We ran MACE-MPA-0 (machine-learned potential) on PtNi₃SiGe₃ [Pm] (remark: without LO-TO splitting) and found that its highest-frequency Γ mode without LO–TO splitting is 372 1/cm.

When RbF [P6₃/mmc] is calculated with WC (remark: without LO-TO splitting), the highest-frequency Γ mode without LO–TO splitting is 175 1/cm. Experiment gives RbF (Fm-3m) a highest zone-centre phonon of 156 cm⁻¹ (far-infrared reflection).

We ran DFT (PBEsol) on ZrAl2 [Fd-3m] (remark: doubtful: differences from other cells or methods may come from unequal k-meshes, smearings or other settings; without LO-TO splitting) and found that its highest-frequency Γ mode without LO–TO splitting is 484 1/cm.

When In₃GaSb₄ [P4̄3m] is calculated with PET-OMat-S (machine-learned potential) (remark: without LO-TO splitting), the highest-frequency Γ mode without LO–TO splitting is 179 1/cm.